[PET-MAD-S 1.6+D3(BJ) (machine-learned potential)] ordered InSe0.5S0.5 (R3m): cell volume per atom = 27.7 Å³ per atom
[vdW-DF-cx] Ba2BiSbS6 (C2/m): cell volume per atom = 27.4 Å³ per atom
[MACE-MPA-0 (machine-learned potential)] NaBiSO (I41md): cell volume per atom = 19.5 Å³ per atom
[LDA] aluminium antimonide: cell volume per atom = 28.4 Å³ per atom [lab value: volume = 28.86 Å³/atom (diffraction)]
[MACE-MPA-0 (machine-learned potential)] YAlTaNbO8 (P2): cell volume per atom = 11.9 Å³ per atom
[PBEsol] L10 PtPd: cell volume per atom = 14.7 Å³ per atom
[EAM (force field)] NiFe intermetallic (P4/mmm): cell volume per atom = 11.3 Å³ per atom
[MACE-MPA-0 (machine-learned potential)] Ca2CrMoO8 (I-4m2): cell volume per atom = 14.9 Å³ per atom